Calculated properties

InGeCrF6 (No. 143), in the InSnCrF6 lattice by LDA -> largest atomic spin magnetic moment 2.702 μB
BaMnWO6 (No. 149), -2% axial strain in the [11-20] direction by WC -> largest atomic spin magnetic moment 2.628 μB
Mn5Hg3S8 (No. 156) by r²SCAN (remark: not the ground state) -> largest atomic spin magnetic moment 4.480 μB
PrOF (No. 129) by HISS -> largest atomic spin magnetic moment 1.892 μB
α-oxygen (O), external pressure of 3 GPa by rev-vdW-DF2 -> largest atomic spin magnetic moment 0.813 μB
Ba2MnTeO6 (No. 225) by SCAN (remark: not the ground state) -> largest atomic spin magnetic moment 4.513 μB; vs experiment: ordered moment = 4.34 μB (for Mn, 2.1 K, neutron powder diffraction)
Cs2MoOBr5 (I4mm), +1.5% biaxial strain in the (001) plane by HSE06 -> largest atomic spin magnetic moment 0.482 μB, strain energy 0.545 meV atom⁻¹, ⟨σ∥⟩ (tension positive) 0.151 GPa
Ti6WO12 (No. 148) by PBEsol+U -> largest atomic spin magnetic moment 1.580 μB
paramontroseite VO2 (No. 62), (010) biaxial strain, ε = -1.2% by HSE12s -> largest atomic spin magnetic moment 0.880 μB, strain energy 2.762 meV atom⁻¹, ⟨σ∥⟩ (tension positive) -3.236 GPa
GdScO2 (No. 166), external pressure of 12 GPa by HSE06 -> largest atomic spin magnetic moment 6.837 μB
Ti4Co3Cu (No. 47) by PBEsol+SOC (remark: doubtful: the result may owe much to the strain of another method's geometry) -> largest atomic spin magnetic moment 0.657 μB
GeCu2O4 (No. 15), +2.4% axial strain in the [100] direction by r²SCAN+D3(BJ) -> largest atomic spin magnetic moment 0.688 μB; vs experiment: unstrained GeCu2O4 (I41/amd): ordered moment = 0.89 μB (for Cu, 2 K, neutron powder diffraction)
CrIn2SbO8 (No. 65) by r²SCAN-L -> largest atomic spin magnetic moment 1.166 μB
spinel MgV2O4, -0.8% axial strain in the [001] direction by HSE06 (remark: not the ground state) -> largest atomic spin magnetic moment 1.869 μB; vs experiment: MgV2O4 (Fd-3m): ordered moment = 0.47 μB (for V, the component along c, at a low temperature, by neutron diffraction, on a single crystal)
CoCu (No. 221) by PBEsol -> largest atomic spin magnetic moment 1.407 μB
CaV2O4 (Fd-3m) by TASK -> largest atomic spin magnetic moment 2.013 μB; vs experiment: CaV2O4 (antiferromagnetic low-temperature phase, P21/c): ordered moment = 1.06 μB (for V, neutron powder diffraction)